DFT-PBEsol gives Si2GeN4 (P21/m) (+1% uniaxial strain along [010]) a mean atomic volume of 11.1 A^3/atom. DFT-PBE predicts that ZrTi3O8 (P-4m2, tetragonal) (-1.5% uniaxial strain along [001]) has a mean atomic volume of 12.3 A^3/atom. PBE+D3 gives Ge4S7Se (P3m1, trigonal) (+2% biaxial strain in the (0001) plane) a mean atomic volume of 20.8 A^3/atom. DFT-PBE predicts that NaCaLaI6 (P312) has a mean atomic volume of 43.5 A^3/atom. optB88-vdW gives PtSTe (R3m, rhombohedral) a mean atomic volume of 22.6 A^3/atom. MACE-MPA-0+D3(BJ) (machine-learned potential) gives double perovskite La2CrFeO6 (R-3, rhombohedral) (-3% uniaxial strain along [1-100]) a mean atomic volume of 12.1 A^3/atom. DFT-PBEsol gives Sn2ScTaO6 (P4/mmm, tetragonal) a mean atomic volume of 13.1 A^3/atom. DFT (LDA) gives Ge2BiSbTe5 (R3m, rhombohedral) (-0.8% biaxial strain in the (0001) plane) a mean atomic volume of 29.5 A^3/atom. rigid-ion Morse (force field) predicts that B8 barium oxide (-2.4% uniaxial strain along [1-100]) has a mean atomic volume of 20.7 A^3/atom. PET-MAD-S 1.6 (machine-learned potential) predicts that zinc blende cadmium telluride (F-43m, cubic) has a mean atomic volume of 35.2 A^3/atom. Measurements on it find a volume of 34.01 Å³/atom (diffraction). DFT-r2SCAN predicts that GeSiO4 (Cmmm, orthorhombic) has a mean atomic volume of 8.5 A^3/atom. DFT-PBEsol predicts that Na6CSe (P-6m2, hexagonal) has a mean atomic volume of 22.4 A^3/atom. PET-OMat-S (machine-learned potential) predicts that HfWV2O8 (P2, monoclinic) has a mean atomic volume of 13.0 A^3/atom. SevenNet-0 (machine-learned potential) gives silver bromide (AgBr) (F-43m, cubic) (+1.5% biaxial strain in the (001) plane) a mean atomic volume of 31.6 A^3/atom. Experimentally, unstrained AgBr (Fm-3m) has a volume of 24.07 Å³/atom (diffraction). DFT-PBEsol predicts that Ge2ZrTiO6 (I4mm) has a mean atomic volume of 13.2 A^3/atom. DFT-PBE gives YV6Sn6 (P6/mmm, hexagonal) a mean atomic volume of 18.7 A^3/atom. PET-OMAD-S (machine-learned potential) predicts that BiP3Se2Te4 (Imm2, orthorhombic) (at 2 GPa) has a mean atomic volume of 23.6 A^3/atom. DFT-PBEsol gives B2 TiRu (Pm-3m, cubic) (+1.6% biaxial strain in the (110) plane) a mean atomic volume of 14.4 A^3/atom. When unstrained TiRu (Pm-3m) is measured, the volume is 14.42 Å³/atom (diffraction). DFT-r2SCAN predicts that Mg5ZnO6 (P31m, trigonal) (+1% biaxial strain in the (10-10) plane) has a mean atomic volume of 11.9 A^3/atom. rSCAN predicts that zinc blende beryllium selenide (F-43m, cubic) has a mean atomic volume of 17.1 A^3/atom. DFT-PBE gives LiBeP (P4/nmm, tetragonal) a mean atomic volume of 13.0 A^3/atom. Experimentally, it has a volume of 13.15 Å³/atom (diffraction). DFT-PBEsol predicts that SrZn2PAs (P3m1, trigonal) has a mean atomic volume of 20.9 A^3/atom. MACE-MPA-0 (machine-learned potential) gives TiHf2NbSi4 (Pmmm) a mean atomic volume of 16.5 A^3/atom. AM05 gives RhNi2Ag (P3m1, trigonal) a mean atomic volume of 13.0 A^3/atom.